Simulation summary

| Crystal | Symmetry | System | Functional | Remark | Result | experimental value |
|---|---|---|---|---|---|---|
| Au2Pb | Fd-3m | -0.5% isotropic strain within the (001) plane | DFT-HSE06 | - | computed energy band gap 0.0 eV | unstrained Au2Pb (Fd-3m): band gap 0 eV (a metal, no gap) |
| FeIr8 | I4/mmm | - | TM | - | total magnetic moment per atom 0.2 Bohr magnetons per atom | - |
| C6H8Cl2N2Pd | P2/c | -1% isotropic strain within the (010) plane | r²SCAN+rVV10 | - | unit-cell parameter a 6.862 Å; lattice parameter b 10.38 Å; cell parameter along the c axis 6.502 Å; volumetric mass density 2.280 g cm⁻³; mean nearest-neighbour (NN) spacing 1.273 Å; minimum first-shell distance around N 1.025 Å | C6H8Cl2N2Pd (P2/c): a = 7.073, b = 10.408, c = 6.702 Å (single crystal, 296 K, single-crystal X-ray diffraction, on the paper's own axes) |
| Cr7Ga | I4/mmm | - | BLYP | doubtful | D(E) averaged from about 0.2 eV below to about 0.2 eV above EF 0.541 states/eV per atom; spin polarization near EF -2.48 %; largest single-site spin moment (m_max) 1.239 μB | - |
| In3Ga4AlAs8 | Pm | +1% isotropic strain within the (010) plane | evGW0@r²SCAN | - | computed lowest direct bandgap 0.643 eV | - |
| YIn4 | P21/m | - | DFT-HSE06 | - | computed energy band gap 0.0 eV | - |
| ordered TaAs0.5P0.5 | Imm2 | ordered, space group Imm2, 33% unlike pairs | DFT-PBEsol | - | ΔHf -0.8 eV atom⁻¹ | - |
| LuCuO3 | Pbcm | under +2.25% shear between [010] and [001] | DFT-r2SCAN | - | mean nearest-neighbour (NN) spacing 1.905 Å; minimum first-shell distance around Lu 2.244 Å; maximum first-shell bond length around lutetium 2.472 Å | - |
| Mg3Zn3S5Se | P1 | - | DFT-r2SCAN | - | average volume per atom 22 Å³ per atom | - |
| Ni2Pd4Ge3 | Amm2 | - | optB88-vdW | - | D(E) averaged from about 0.2 eV below to about 0.2 eV above EF 0.328 states/eV per atom | - |
| TeF6 | Im-3m | at 6 GPa | DFT (LDA) | - | average volume per atom 14 Å³ per atom | - |
| MgIn2Se4 | P-42m | - | DFT (LDA) | - | harmonic mean of the directional hole effective masses 0.330 mₑ | - |
| Ru2Al3 | I4/mmm | -1.5% isotropic strain within the (001) plane | DFT-r2SCAN | - | average volume per atom 13 Å³ per atom | - |
| Ti3Cu2In3 | P-62m | +1.6% isotropic strain within the (0001) plane | SevenNet-l3i5 (machine-learned potential) | - | average volume per atom 18 Å³ per atom | - |
| TiPd3Au2 | Cmmm | - | DFT (LDA) | doubtful: it includes the strain energy of another functional's geometry | ΔHf -0.5 eV atom⁻¹ | - |
| NpAsS | P4/nmm | +0.5% isotropic strain within the (001) plane | DFT (LDA) | - | D(E) averaged from about 0.2 eV below to about 0.2 eV above EF 1.924 states/eV per atom; spin polarization near EF 85.56 %; largest single-site spin moment (m_max) 3.221 μB | - |
| KLuO2 | P63/mmc | at 20 GPa | OFR2 | - | average volume per atom 13 Å³ per atom | - |
| TiRe3S4Se4 | P3m1 | - | r²SCAN+D3(BJ) | - | ΔHf -0.5 eV atom⁻¹ | - |
| Cd4SSe2Te | P4/mmm | at 1.5 GPa | DFT (LDA) | - | computed energy band gap 0.0 eV | - |
| C4H8N3O4P | P1 | - | rVV10 | - | average volume per atom 9 Å³ per atom | volume 9.61 Å³/atom (293 K, diffraction) |
| LiAlO2 | P63/mmc | external pressure of 12 GPa | MS-B86bl | - | effective mass of electrons 0.51 mₑ | - |
| TaCoRh6 | P4/mmm | - | SevenNet-l3i5 (machine-learned potential) | - | VRH shear modulus G 79.26 GPa; Hill Young's modulus EH 214.2 GPa; elastic stiffness c11 379.2 GPa; elastic stiffness c12 132.4 GPa; elastic stiffness c13 205.2 GPa; elastic stiffness c33 318.3 GPa | - |
| Mn7CuO8 | P4/mmm | - | r²SCAN+rVV10 | not the ground state | ΔHf -1.8 eV atom⁻¹ | - |
| MgCdTeSe | P4/mmm | - | PET-OMat-S (machine-learned potential) | - | ΔHf -0.6 eV atom⁻¹ | - |
| Ag2CdSiSe4 | Pmn21 | - | DFT-PBEsol | - | effective mass of electrons 0.08 mₑ | - |
| Au2Co2TeO6 | C2/m | +3% biaxial strain in the (010) plane | PBEsol+DMFT | - | maximum dynamically screened moment of a d shell in the paramagnetic state 2.879 μB; largest instantaneous d-electron local moment 2.903 μB | - |
| Ru2BiO6 | P-31m | +3% biaxial strain in the (0001) plane, other dimensions held | OFR2 | doubtful: the average over energy may be far from the value at the Fermi level itself, and can even change the other way | D(E) averaged from about 0.2 eV below to about 0.2 eV above EF 0.780 states/eV per atom | - |
| TiFePt2 | I4/mmm | - | DFT-PBEsol | - | incompressibility 233 GPa | - |
| SrCaS2O8 | R-3 | +1.6% uniaxial strain along [0001] | DFT-HSE06 | - | average Poisson strain -0.420 % | - |
| Fe14CoCd | Cmmm | -1.2% isotropic strain within the (001) plane | DFT-PBEsol | - | D(E) averaged from about 0.4 eV below to about 0.4 eV above EF 0.910 states/eV per atom; spin polarization near EF 12.68 %; largest single-site spin moment (m_max) 2.367 μB; avg. in-plane stress (+ = tension) -4.502 GPa | - |
| PtCd2Ag2 | Cm | - | DFT (LDA) | doubtful: it includes the strain energy of another functional's geometry | ΔHf -0.1 eV atom⁻¹ | - |
| SrAsH | R3m | +0.75% isotropic strain within the (0001) plane | r²SCAN-L | - | energy at which optical absorption first reaches 10 per micrometre 2.091 eV; R at 589 nm 30.15 %; refractive index at a wavelength of 589 nm 3.356; absorption index k at 589 nm 0.494; refractive index at a wavelength of 193 nm 1.780; absorption index k at 193 nm 1.770 | - |